{"compound": "Cu16GeB16Se15S16", "space_group": "P1, No. 1", "method": "r2SCANh", "calculated bandgap [eV]": 0.8}
{"compound": "lead erbium bismuth telluride (Pb3Er8Bi5Te24)", "space_group": "Cm, No. 8", "method": "r2SCAN+rVV10", "mass per unit volume [g/cm³]": 7.38, "formation energy with respect to competing phases [meV atom⁻¹]": 67, "density of states at the Fermi level [per eV per atom]": 0.34}
{"compound": "zinc nitride (Zn3N2)", "space_group": "C2/m, No. 12", "method": "HSE06", "calculated smallest direct band-gap energy Eg,dir [eV]": 0.50, "observed": "Zn3N2 (Ia-3): optical gap 1.28 eV (film, optical transmission)"}
{"compound": "BSe", "space_group": "C2/m", "method": "HSE06", "formation energy from the elements [eV/atom]": -0.2}
{"compound": "ruthenium oxide (RuO2)", "space_group": "I41/amd, No. 141", "method": "r²SCAN", "net magnetization [μB per atom]": 0.0}
{"compound": "lanthanum yttrium nitride (LaYN2)", "space_group": "P4/nmm, No. 129", "method": "r2SCAN+rVV10", "compression modulus [GPa]": 130}
{"compound": "TiSb12O20", "space_group": "I23, No. 197", "method": "r²SCAN", "formation energy from the elements [eV/atom]": -1.5}
{"compound": "titanium mercury aluminum nitride (Ti4Hg2AlN2)", "space_group": "R3m, No. 160", "method": "r²SCAN", "formation energy from the elements [eV/atom]": -1.1}
{"compound": "Cu2SiS3", "space_group": "P31", "method": "r²SCAN", "average volume per atom [Å³/atom]": 17}
{"compound": "CeTh3Fe4Si4", "space_group": "P4mm", "method": "r²SCAN", "remark": "the magnetic order is undecided", "largest local moment [μ_B]": 0.99, "spontaneous magnetization [T]": 0.04, "magnitude of the spin polarisation P at the Fermi energy [%]": 54, "energetic preference for ferromagnetism over the lowest-lying alternative ordering [meV per magnetic atom]": -3}
{"compound": "Li5Ti7Os6 intermetallic", "space_group": "P4/mmm, No. 123", "method": "r2SCAN+rVV10", "average volume per atom [Å³/atom]": 16}
{"compound": "hafnium tin nitride (Hf2SnN4)", "space_group": "Imma, No. 74", "method": "r²SCAN", "mass per unit volume [g/cm³]": 9.52, "formation energy with respect to competing phases [meV atom⁻¹]": 119, "cohesive energy Ec [eV/atom]": 6.15}
{"compound": "ordered CdI1.5Br0.5", "space_group": "Cmc21, No. 36", "method": "HSE06", "calculated bandgap [eV]": 3.9}
{"compound": "chromium niobium oxide (Cr2NbO3)", "space_group": "P4/mmm, No. 123", "method": "r²SCAN", "calculated bandgap [eV]": 0.0}
{"compound": "KB9As2P8", "space_group": "C222, No. 21", "method": "r²SCAN", "net magnetization [μB per atom]": 0.0}
{"compound": "Hf2W3Os intermetallic", "space_group": "R-3m, No. 166", "method": "r²SCAN", "mass per unit volume [g/cm³]": 17.13, "cohesive energy Ec [eV/atom]": 7.71, "density of states at the Fermi level [per eV per atom]": 0.611}
{"compound": "LiSr2Zn2As3", "space_group": "P63/mmc", "method": "DD-RSH-CAM with spin-orbit coupling", "calculated smallest vertical gap relative to the band gap Eg, both from DD-RSH-CAM [eV]": 0.00}
{"compound": "potassium copper germanide (KCuGe)", "space_group": "P213, No. 198", "method": "r²SCAN", "shear modulus G [GPa]": 16, "E-modulus [GPa]": 43}
{"compound": "Ti2Ir3Zn intermetallic", "space_group": "C2/m, No. 12", "system": "(11-2) face", "method": "PBEsol", "surface formation energy [J/m2]": 2.2}
{"compound": "Ti24Ge5N21", "space_group": "P-3m1, No. 164", "method": "a learned potential, on slabs that it relaxed and DFT didn't", "⟨γ⟩_Wulff (MLIP-relaxed slabs, not DFT-relaxed) [J/m2]": 1.35, "area fraction of the dominant facet family in the Wulff shape (MLIP-relaxed slabs, no DFT relaxation) [%]": 64, "Wulff shape flatness (MLIP-relaxed slabs, no DFT relaxation)": 3.47, "equilibrium crystal shape (ECS) elongation from MLFF-relaxed slabs without DFT relaxation": 1, "Wulff shape sphericity (MLIP-relaxed slabs, no DFT relaxation)": 0.71}
{"compound": "LiNi7Mo8O32", "space_group": "C2", "method": "r²SCAN", "remark": "the magnetic order is undecided", "largest local moment [μ_B]": 1.61, "spontaneous magnetization [T]": 0.02, "magnitude of the spin polarisation P at the Fermi energy [%]": 76, "energetic preference for ferromagnetism over the lowest-lying alternative ordering [meV per magnetic atom]": -3}
{"compound": "AcAlN2", "space_group": "P21/c", "method": "r²SCAN", "mass per unit volume [g/cm³]": 7.47, "formation energy with respect to competing phases [meV atom⁻¹]": 43, "cohesive energy Ec [eV/atom]": 5.64}
{"compound": "lanthanum niobium oxide (LaNb3O9)", "space_group": "Pna21, No. 33", "method": "HSEsol", "formation energy from the elements [eV/atom]": -3.1}
{"compound": "Zn15SnTe16", "space_group": "I-43m", "system": "(100) surface", "method": "r2SCAN+rVV10", "surface formation energy [J/m2]": 0.7}